DFT results

Compound  Space group  Case  Method  Remark  Result  experiment
ScAu2Sb  P4/mmm  -  rev-vdW-DF2  -  density of states within about 0.2 eV of the Fermi level 0.436 states/eV per atom; mean Fermi velocity 6.143 10⁵ m/s  -
rhombohedral PdAu2Sn4  #166  -  HSE06 hybrid DFT  -  density of states within about 0.2 eV of the Fermi level 0.365 states/eV per atom; shear modulus (Hill average) 17.46 GPa; Young's modulus (Hill average) 48.92 GPa; elastic constant C11 107.7 GPa; elastic constant C12 75.24 GPa; elastic constant C13 63.84 GPa  -
trigonal Ca2Ni3  #164  lattice parameters set to Sr2Ni3 values  WC  -  density of states within about 0.2 eV of the Fermi level 0.956 states/eV per atom  -
rhombohedral PtNi  #166  -0.5% (11-20) biaxial strain  r2SCAN+rVV10  -  density of states within about 0.2 eV of the Fermi level 0.630 states/eV per atom; mean Fermi velocity 5.421 10⁵ m/s; spin polarisation near the Fermi level -44.72 %; largest spin moment on one atom 0.969 μB; energy relative to the unstrained cell 0.891 meV/atom; mean in-plane stress, positive in tension -2.138 GPa  unstrained Ni0.5Pt0.5 (alloy, Fm-3m): ordered moment 0.28 μB (for Ni, magnetic diffuse neutron scattering)
rhombohedral PbIn2S2Te2  #160  -  DFT (PBEsol)  -  density of states within about 0.2 eV of the Fermi level 0.341 states/eV per atom  -
Nb2WTiC4  Cm  -  r2SCAN meta-GGA  -  density of states within about 0.2 eV of the Fermi level 0.692 states/eV per atom  -
tetragonal RhPdZnGe  #99  -  BEEF-vdW  -  density of states within about 0.2 eV of the Fermi level 0.552 states/eV per atom; mean Fermi velocity 3.672 10⁵ m/s; Drude plasma energy (mean over directions) 4.193 eV; Drude plasma energy (in the basal plane) 4.584 eV; Drude plasma energy (along c) 3.277 eV; resistivity times mean free path, ρλ (mean over directions) 13.02 10⁻¹⁶ Ω m²  -
rhombohedral ordered HgS0.25Se0.75  #166  -  HSE06 hybrid DFT  doubtful  density of states within about 0.2 eV of the Fermi level 0.375 states/eV per atom  -
orthorhombic Ta2NbTiN4  #25  -  r2SCAN+SOC  -  density of states within about 0.2 eV of the Fermi level 0.454 states/eV per atom  -
B2 RuAl  Pm-3m  +0.75% biaxial strain in the (110) plane  vdW-DF3-opt2  -  density of states within about 0.2 eV of the Fermi level 0.808 states/eV per atom; mean Fermi velocity 5.478 10⁵ m/s; energy relative to the unstrained cell 1.879 meV/atom; mean in-plane stress, positive in tension 2.953 GPa  -
orthorhombic ordered Sn0.5Ge0.5  #63  lattice parameters set to AlGe values  DFT (PBEsol)  -  density of states within about 0.2 eV of the Fermi level 0.448 states/eV per atom; mean Fermi velocity 11.57 10⁵ m/s; Drude plasma energy (mean over directions) 9.745 eV; resistivity times mean free path, ρλ (mean over directions) 7.236 10⁻¹⁶ Ω m²  -
orthorhombic TaMoIrPt  #47  -  HSE06 hybrid DFT  -  density of states within about 0.2 eV of the Fermi level 0.332 states/eV per atom; mean Fermi velocity 8.323 10⁵ m/s  -
monoclinic CuCo3Pt2  #10  -  BLYP+SOC  -  density of states within about 0.2 eV of the Fermi level 1.171 states/eV per atom; largest spin moment on one atom 1.679 μB; largest orbital moment on one atom, in size 0.088 μB  -
SrCuSi  P63/mmc  -  DFT (PBEsol)  -  density of states within about 0.2 eV of the Fermi level 0.699 states/eV per atom  -
Ti4W  I4/m  -  AM05  -  density of states within about 0.2 eV of the Fermi level 1.617 states/eV per atom  -
tetragonal TaRhNiCu  #119  -  HSE12s  -  density of states within about 0.2 eV of the Fermi level 0.385 states/eV per atom; mean Fermi velocity 5.770 10⁵ m/s  -
rhombohedral GaScSeTe2  #166  -  r2SCAN+rVV10+SOC  -  density of states within about 0.2 eV of the Fermi level 0.293 states/eV per atom  -
cubic Cr2Co  #227  -1.5% (111) biaxial strain  DFT (PBEsol)  doubtful: the average over energy may be far from the value at the Fermi level itself, and can even change the other way  density of states within about 0.2 eV of the Fermi level 1.055 states/eV per atom  -
rhombohedral Hf2Nb5  #166  -  WC  -  density of states within about 0.2 eV of the Fermi level 1.545 states/eV per atom  -
InRuAs  P-62m  -  r2SCAN meta-GGA  -  density of states within about 0.2 eV of the Fermi level 0.619 states/eV per atom  -
orthorhombic PdCuS2  #53  lattice parameters set to PtCuS2 values  r2SCAN+SOC  -  density of states within about 0.2 eV of the Fermi level 0.282 states/eV per atom  -
ScZr2Al  P4/mmm  -  r2SCAN meta-GGA  -  density of states within about 0.2 eV of the Fermi level 1.152 states/eV per atom; mean Fermi velocity 2.316 10⁵ m/s; shear modulus (Hill average) 35.76 GPa; Young's modulus (Hill average) 94.30 GPa; elastic constant C11 114.1 GPa; elastic constant C12 74.76 GPa  -
trigonal Cu2ZrP2  #164  under uniaxial strain of +3% in the [0001] direction  vdW-DF3-opt1  -  density of states within about 0.2 eV of the Fermi level 0.167 states/eV per atom  -
cubic ScHfMo4  #216  -  r2SCAN+SOC  -  density of states within about 0.2 eV of the Fermi level 0.714 states/eV per atom  -